Calculated properties

DFT (LDA) predicts that orthorhombic CuCoPtNi [Pmmm, no. 47] ((100) in-plane biaxial strain of +0.75%) has a volume of 12 Å³/atom. rigid-ion Morse (force field) gives ScAlO3 [C2/m] (+1.5% biaxial strain in the (001) plane) a volume of 11 Å³/atom. Measurements on unstrained ScAlO3 (Pnma) find a volume of 9.30 Å³/atom (293 K, diffraction). PBE+U gives orthorhombic KSrMnO₃ [Cmce, no. 64] a volume of 17 Å³/atom. PBE+D3 predicts that trigonal SrAl₂Si₂ [P3̄m1, no. 164] (under an applied pressure of 6 GPa) has a volume of 20 Å³/atom. DFT-PBEsol predicts that cubic Li₂S ((001) in-plane biaxial strain of -2%) has a volume of 15 Å³/atom. When unstrained Li2S (Fm-3m) is measured, the volume is 15.62 Å³/atom (diffraction). rigid-ion Morse (force field) predicts that rhombohedral Zn₂SnGeO₆ [R3, no. 146] ((0001) in-plane biaxial strain of +0.8%) has a volume of 10 Å³/atom. DFT-PBE predicts that Zr4GeAlC2 [P-6m2] has a volume of 17 Å³/atom. DFT (LDA) predicts that monoclinic Sn₄S₅Se₃ [Cm, no. 8] ((100) in-plane biaxial strain of -1.5%) has a volume of 23 Å³/atom. non-SCC DFTB (tight binding) gives triclinic SiO₂ [P1, no. 1] a volume of 16 Å³/atom. In the lab, it shows a volume of 14.74 Å³/atom (diffraction). DFT-PBE predicts that rhombohedral Pb₂SeTe [R3̄m, no. 166] has a volume of 33 Å³/atom. DFT-PBEsol predicts that rhombohedral LuAl₃O₆ [R3, no. 146] has a volume of 10 Å³/atom. DFT-PBEsol gives inverse Heusler Fe₂NiSi (under an applied pressure of 5 GPa) a volume of 11 Å³/atom. DFT-PBE predicts that tetragonal ZrMnAuIn [P4mm, no. 99] ((110) in-plane biaxial strain of +1%) has a volume of 19 Å³/atom. PBE+D3(BJ) predicts that AlB5P6 [Amm2] has a volume of 16 Å³/atom. GFN1-xTB (tight binding) predicts that trigonal WSSe [P3̄m1, no. 164] ((0001) in-plane biaxial strain of +1%) has a volume of 18 Å³/atom. MACE-MPA-0 (machine-learned potential) predicts that cubic Ti₃AlC [Pm3̄m, no. 221] has a volume of 14 Å³/atom. DFT-r2SCAN gives rhombohedral Na₃SbSeS₃ [R3m, no. 160] ((0001) in-plane biaxial strain of -2.25%) a volume of 23 Å³/atom. PET-OMat-S (machine-learned potential) gives monoclinic PtNi₃Ge₂Si₂ [Pm, no. 6] ((100) in-plane biaxial strain of +3.6%) a volume of 14 Å³/atom. DFT (LDA) predicts that MgSn2Zn3Se6 [P31m] has a volume of 26 Å³/atom. LAK gives hexagonal NaO [P6̄2m, no. 189] a volume of 12 Å³/atom. When it is measured, the volume is 12.48 Å³/atom (diffraction). r2SCAN+D3(BJ) predicts that 3R-TaS₂ (under an applied pressure of 0.5 GPa) has a volume of 19 Å³/atom. When TaS2 (Fmm2) at ambient pressure is measured, the volume is 35.06 Å³/atom (diffraction). PET-OMAD-S (machine-learned potential) gives rhombohedral AuAgSn [R3m, no. 160] a volume of 20 Å³/atom. DFT-PBEsol predicts that NiSi2 [Fm-3m] has a volume of 13 Å³/atom. When NiSi2 (Fm-3m) is measured, the volume is 13.17 Å³/atom (diffraction). DFT-r2SCAN gives tetragonal In₄P₂AsSb [P4̄m2, no. 115] a volume of 29 Å³/atom. PBE+D3(BJ) predicts that wurtzite CdTe [P6₃mc, no. 186] has a volume of 35 Å³/atom. Measurements on CdTe (F-43m) find a volume of 34.01 Å³/atom (diffraction). PET-OMAD-S (machine-learned potential) predicts that cubic Ta₄GeC₃ [P4̄3m, no. 215] (uniaxial strain ε = +0.5% along [001]) has a volume of 16 Å³/atom. Tersoff (force field) gives trigonal SiGe [P3m1, no. 156] (under an applied pressure of 3 GPa) a volume of 21 Å³/atom. PET-OMAD-S (machine-learned potential) predicts that monoclinic Sc₄AlInN₆ [C2/m, no. 12] (uniaxial strain ε = -1% along [010]) has a volume of 11 Å³/atom. SevenNet-l3i5 (machine-learned potential) gives CaV2O6 [C2/m] (-1% uniaxial strain along [001]) a volume of 16 Å³/atom. PBE+D3 predicts that beta-BaCu₂S₂ (uniaxial strain ε = +2% along [100]) has a volume of 19 Å³/atom. When unstrained BaCu2S2 (Pnma) is measured, the volume is 19.67 Å³/atom (diffraction). DFT-PBEsol predicts that orthorhombic BaSrRu₂O₆ [Amm2, no. 38] ((001) in-plane biaxial strain of -1.2%) has a volume of 12 Å³/atom. DFT (LDA) predicts that trigonal InGa₂As₃ [P3m1, no. 156] has a volume of 24 Å³/atom.